Simulation summary

Task: estimate the DFT (r2SCAN) result for BeMg$_{2}$Ni$_{3}$ (R-3m, no. 166).
Answer: heat of formation -0.22 eV/atom

Task: estimate the DFT (PBE) result for MnPRb (P4/nmm, no. 129).
Answer: calculated band-gap energy 0.00 eV

Q: What does DFT (PBE) give for TaVRu2 (P4/mmm)?
A: The magnetic moment is 0.00 Bohr magnetons per atom.

Task: estimate the G0W0 from r2SCAN result for KClO$_{4}$·H$_{2}$O (P1, no. 1) (start: r²SCAN).
Answer: minimum over k of E$_{c}$(k) − E$_{v}$(k) in r2SCAN-based G0W0 10.03 eV and offset of the smallest direct gap above the band gap in G0W0 starting from r2SCAN 0.30 eV

Task: estimate the DFT (r2SCAN) result for KMn3AsTe2 (C2/m).
Answer: heat of formation -0.71 eV/atom

Q: What does PBE+D3 give for CNCl (Pmmn)?
A: The mean atomic volume is 20.7 A^3/atom.
Experimentally, it has a volume of 21.63 Å³/atom (diffraction).

Task: estimate the DFT (r2SCAN) result for CeHN (F-43m, no. 216).
Answer: heat of formation -1.20 eV/atom

Task: estimate the r2SCAN+rVV10 result for BiNaPbTe$_{3}$ (Cm, no. 8).
Answer: ρ$_{calc}$ 6.90 g/cm3 and cohesive energy of the solid 2.96 eV/atom

Q: What does r2SCAN with spin-orbit coupling give for K3BiBr3Cl3 (Pc)?
A: The Rashba parameter at the conduction band minimum (r2SCAN) is 0.04 eV Å and the ΔE$_{valley}$ (VBM, r2SCAN) is 0.000 meV.

Q: What does DFT (PBE) give for Ti3O4 (I4/mmm)?
A: The heat of formation is -2.76 eV/atom.

Q: What does r2SCAN+U give for CaF$_{6}$Mn (R-3, no. 148)?
A: The ρ$_{calc}$ is 3.13 g/cm3 and the signed distance to the hull of all other phases (positive above) is -39 meV atom⁻¹.
In experiments on it, the density is 3.07 g/cm³ (LiSbF6 type, powder, X-ray density).

Task: estimate the DFT (r2SCAN) result for BaLiRh (R-3m, no. 166).
Answer: calculated band-gap energy 0.00 eV

Task: estimate the DFT (r2SCAN) result for AcNaO$_{2}$ (R-3m, no. 166).
Answer: ρ$_{calc}$ 6.67 g/cm3 and cohesive energy of the solid 5.30 eV/atom

Task: estimate the DFT (r2SCAN) result for UMgRh2 (Fm-3m).
Answer: heat of formation -0.54 eV/atom

Q: What does r2SCAN+rVV10 give for tetragonal CoH$_{5}$Mg$_{2}$?
A: The ρ$_{calc}$ is 2.96 g/cm3, the signed distance to the hull of all other phases (positive above) is -64 meV atom⁻¹ and the cohesive energy of the solid is 2.85 eV/atom.
In experiments on CoH5Mg2 (P4/nmm), the density is 2.82 g/cm³.

Task: estimate the r2SCAN+U result for CoO$_{2}$Rb (P2$_{1}$/c, no. 14).
Answer: max. atomic moment 2.70 μ_B, μ$_{0M}$ 0.00 T and lowest energy among non-FM spin configurations, referenced to FM -180 meV per magnetic atom

Q: What does r2SCAN+U give for CrKMn$_{2}$O$_{6}$ (Cmcm, no. 63)?
A: The mean atomic volume is 13.9 A^3/atom.

Q: What does DFT (r2SCAN) give for Co9Ni7H4 (P-3m1) (remark: the magnetic order is undecided)?
A: The magnetic moment is 0.93 Bohr magnetons per atom.

Task: estimate the DFT (PBE) result for Hg$_{2}$SiTe$_{4}$ (I4$_{1}$/a, no. 88).
Answer: magnetic moment 0.00 Bohr magnetons per atom

Q: What does r2SCAN+rVV10 give for CuO$_{3}$Se (P4/nmm, no. 129)?
A: The calculated band-gap energy is 0.00 eV.
As measured, CuO3Se (phase not stated) has a band gap of 3.9 eV.

Q: What does DFT (PBE) give for Be$_{5}$MgN$_{4}$ (P6$_{3}$mc, no. 186)?
A: The magnetic moment is 0.00 Bohr magnetons per atom.

Task: estimate the hybrid DFT (HSE06) result for HfO$_{6}$Ra$_{2}$W (I4/mmm, no. 139).
Answer: calculated smallest direct gap 0.62 eV and ρ$_{calc}$ 10.49 g/cm3

Task: estimate the DFT (r2SCAN) result for BeTh$_{2}$ (I4/mcm, no. 140).
Answer: bulk modulus B$_{0}$ 69 GPa

Task: estimate the DFT (r2SCAN) result for K$_{3}$O$_{4}$Sb (P2/c, no. 13).
Answer: calculated smallest direct gap 2.82 eV